DFT results

Within PET-OMAD-S (machine-learned potential), TiMoN in I-4m2 is found to have a C44 of 89.35 GPa, a Hill-averaged Poisson ratio of 0.295, a longitudinal wave velocity of the polycrystalline aggregate of 6.924 km s⁻¹, a speed of sound (shear waves, polycrystal) of 3.733 km s⁻¹ and an elastic Debye temperature θD of 547.0 K.
CoAu3 in Pm-3m was studied in DFT-PBEsol (remark: not the ground state), where its average volume per atom equals 15.6 Å³/atom.
lead aluminum hafnium oxide (PbAl2HfO6) in R32 was studied in MACE-MPA-0+D3(BJ) (machine-learned potential), where its formation energy per atom equals -2.78 eV/atom.
tantalum niobium chromium nitride (Ta3NbCr2N6) in Pm ((001)-layered antiferromagnetic order) was studied in DFT (r2SCAN) (remark: doubtful: it includes the strain energy of another functional's geometry), where its energy difference ΔE relative to the ferromagnetically initialised solution equals 4.00 meV per Cr atom.
Sn2GeSi5 in Cm was studied in MACE-MPA-0 (machine-learned potential), where its G_VRH equals 30.64 GPa, its E_Hill equals 79.51 GPa, its Hill-averaged Poisson ratio equals 0.297, its Vickers hardness (empirical model) equals 4.627 GPa, its longitudinal wave velocity of the polycrystalline aggregate equals 5.241 km s⁻¹ and its speed of sound (shear waves, polycrystal) equals 2.815 km s⁻¹.
In the lab, HfSiO4 (I41/amd) at ambient pressure shows a volume of 10.73 Å³/atom (diffraction). HfSiO4 in I41md (at 20 GPa) was studied in DFT (r2SCAN), where its average volume per atom equals 9.4 Å³/atom.
terbium manganese boride (Tb5Mn15B4) in P4/mmm was studied in DFT-PBE, where its formation energy per atom equals 0.09 eV/atom.
As measured, Fe3Pt (Pm-3m) has a volume of 14.49 Å³/atom (diffraction). L12 Fe3Pt in Pm-3m was studied in DFT (r2SCAN), where its average volume per atom equals 13.2 Å³/atom.